Simulation summary

Q: What does GGA-PBEsol give for BaFe$_2$Ga$_5$ [Immm]?
A: The frequency of the lowest Γ-point optical mode (negative values denote imaginary frequencies) is 54.87 cm^-1.

Task: estimate the PET-OMat-S (machine-learned potential) result for Ti$_2$Ag$_2$CoCuAl$_2$ [P$\bar{4}$m2].
Answer: K$_0$ 129 GPa

Q: What does GGA-PBEsol give for TiNb2C2 [P4/mbm]?
A: The formation energy is -0.45 eV atom⁻¹.

Task: estimate the HSE06 hybrid DFT result for ordered SnSe$_{0.25}$S$_{0.75}$ [Cm] (Cm configuration, 50% heteroatomic pairs).
Answer: calculated energy band gap 0.69 eV
Experimentally, SnSe0.25S0.75 (alloy, orthorhombic, Pnma) has a smallest direct gap of 1.2 eV (film, UV-Vis transmission).

Q: What does HSE06 hybrid DFT give for ordered Cd$_2$Mg$_{0.5}$Hg$_{0.5}$BeTe$_4$ [Imm2] (+3.6% [001]/[010] shear strain)?
A: The CBM effective mass is 0.13 m_0.

Q: What does PET-OMAD-S (machine-learned potential) give for HfGeSi$_2$O$_8$ [P3] ((0001)-plane biaxial strain: +1.6%)?
A: The strain energy per atom is 1.266 meV per atom and the mean in-plane normal stress in the tension-positive convention is 0.676 GPa.

Q: What does MACE-MPA-0 (machine-learned potential) give for La$_3$Mg$_4$Lu [P4/mmm] (+2.25% biaxial strain parallel to (001), zero out-of-plane strain)?
A: The strain energy per atom is 7.750 meV per atom and the mean in-plane normal stress in the tension-positive convention is 1.809 GPa.

Task: estimate the GGA-PBEsol result for Sc$_5$Ag$_4$Cd [P4/mmm].
Answer: average DOS within approximately ±0.2 eV of the Fermi level 0.906 states/eV per atom

Q: What does HSE06 hybrid DFT give for rhombohedral ScKC2O6 [R-3, #148]?
A: The calculated energy band gap is 5.79 eV.

Q: What does r2SCAN+rVV10 give for HfSe$_3$ [P2$_1$/m]?
A: The calculated min. direct gap is 0.918 eV.

Task: estimate the PET-OMat-S (machine-learned potential) result for MnAuAg [I4mm].
Answer: C$_{44}$ 57.73 GPa and Poisson's ratio (Voigt–Reuss–Hill average) 0.398

Q: What does PET-OMat-S+D3(BJ) (machine-learned potential) give for SnTeS4 [P1]?
A: The ΔE relative to the C2/m configuration is -2.554 meV per atom.

Task: estimate the GGA-PBEsol result for WB$_2$ [R$\bar{3}$m].
Answer: V/N 9.4 Å³/atom
In experiments on WB2 (P6/mmm), the volume is 8.03 Å³/atom (diffraction).

Task: estimate the SevenNet-0 (machine-learned potential) result for InGaAlSb$_3$ [Cm] (-3% uniaxial strain parallel to [001]).
Answer: strain energy per atom 2.799 meV per atom and applied uniaxial stress (σ > 0 for tension) -0.896 GPa

Task: estimate the r2SCAN meta-GGA result for KIrS$_2$ [P$\bar{3}$m1].
Answer: C$_{13}$ 39.16 GPa, C$_{33}$ 116.0 GPa, C$_{44}$ 33.79 GPa, Poisson's ratio (Voigt–Reuss–Hill average) 0.265, aggregate compressional wave velocity V$_P$ 4.764 km/s and S-wave velocity of the polycrystalline material 2.692 km/s

Task: estimate the mBEEF result for Bi$_2$Te$_3$ [P$\bar{3}$m1] ((0001)-plane biaxial strain: +2%).
Answer: directionally averaged hole effective mass (harmonic mean) 0.395 m_0
Measurements on unstrained Bi2Te3 (R-3m) find a hole mass of 0.21 m_e (300 K).

Q: What does GGA-PBEsol give for TiZr2C2 [Immm]?
A: The average DOS within approximately ±0.2 eV of the Fermi level is 0.509 states/eV per atom.

Task: estimate the PBEsol+DMFT result for LaMnO$_3$ [Imma].
Answer: maximum PM-phase persistent d-shell moment 3.855 μB and largest unscreened (instantaneous) d-shell local moment 3.990 μB

Task: estimate the GGA-PBEsol result for SrCa$_2$As$_2$ [P$\bar{3}$m1].
Answer: frequency of the lowest Γ-point optical mode (negative values denote imaginary frequencies) 96.82 cm^-1

Task: estimate the optB88-vdW result for ReSSe [Cm].
Answer: average DOS within approximately ±0.2 eV of the Fermi level 0.264 states/eV per atom

Task: estimate the MS1 result for LiLuPdGe [F$\bar{4}$3m].
Answer: formation energy -0.78 eV atom⁻¹

Q: What does PBEsol+SOC give for Fe6IrGa [R-3m]?
A: The calculated energy band gap is 0.00 eV.

Task: estimate the r2SCAN+D3(BJ) result for C4H10F4GeS2 [P21/c] (at 1.5 GPa).
Answer: unit-cell edge length a 6.790 angstrom, lattice parameter c 11.51 angstrom, ρ 2.324 g/cm³, mean NN distance 1.319 angstrom, minimum first-shell distance around C 1.082 angstrom and distance from C to its farthest first-shell neighbor 1.090 angstrom
When C4H10F4GeS2 (P21/c) is measured, a = 7.115, b = 11.182 Å (single crystal, 120 K, single-crystal X-ray diffraction, on the paper's own axes).

Q: What does PET-OMat-S (machine-learned potential) give for LuNiC$_2$ [P4/nmm]?
A: The C$_{44}$ is 63.32 GPa, the Poisson's ratio (Voigt–Reuss–Hill average) is 0.293, the aggregate compressional wave velocity V$_P$ is 5.425 km/s, the S-wave velocity of the polycrystalline material is 2.936 km/s and the Debye temperature derived from elastic moduli is 438.4 K.
When LuNiC2 (monoclinic CDW superstructure, Cm) is measured, the Debye temperature is 500 K (single crystal, calorimetric, low temperature specific heat).